Computed values

crystal	symmetry	system	theory	remark	result	experiment
Mn2ZnAs2	P-3m1	on the r2SCAN structure	B3LYP	-	computed energy gap 1.47 eV	-
filled skutterudite PrFe4P12	-	-	revTPSS	4f moments left out	magnetization M 0.00 μ_B/atom	-
TiB	Pnma	-	BEEF-vdW	-	average volume per atom 10.6 Å^3/atom	volume = 10.67 Å³/atom (diffraction)
TiN	-	-	rVV10	-	incompressibility 271 GPa	bulk modulus = 292 GPa
wurtzite-stannite Cu2ZnSiS4	-	single point on the r2SCAN geometry	mTASK	-	computed energy gap 2.65 eV	band gap = 3.04 eV (orthorhombic, wurtzite-derived)
iodargyrite (AgI)	-	-	vdW-DF3-opt2	-	average volume per atom 34.8 Å^3/atom	volume = 34.03 Å³/atom (diffraction)
Tl2CeP2S7	P21/c	on the r2SCAN+rVV10 structure	CAM-B3LYP	-	computed minimum direct band gap 5.97 eV	-
cotunnite-type BaI2	-	-	HSE06, corrected for spin-orbit coupling	-	computed minimum direct band gap 4.07 eV	-
Cs2ZnGe3Se8	P212121	-	LDA	-	lattice parameter along the a axis 7.428 Å; lattice constant b 11.995 Å; length of lattice vector c 17.331 Å	a = 7.576, b = 12.619, c = 17.654 Å (293 K, diffraction, on the paper's own axes)
monoclinic Na2CdGe2Se6	Cc	-	r2SCAN+D3	-	average volume per atom 27.1 Å^3/atom	volume = 27.11 Å³/atom (296 K, diffraction)
cubic SrTiO3	Pm-3m	-	PBE0	-	incompressibility 195 GPa	bulk modulus = 179 GPa
Tm2S3	Ia-3	-	HSE06+D3	-	average volume per atom 23.5 Å^3/atom	volume = 24.35 Å³/atom (diffraction)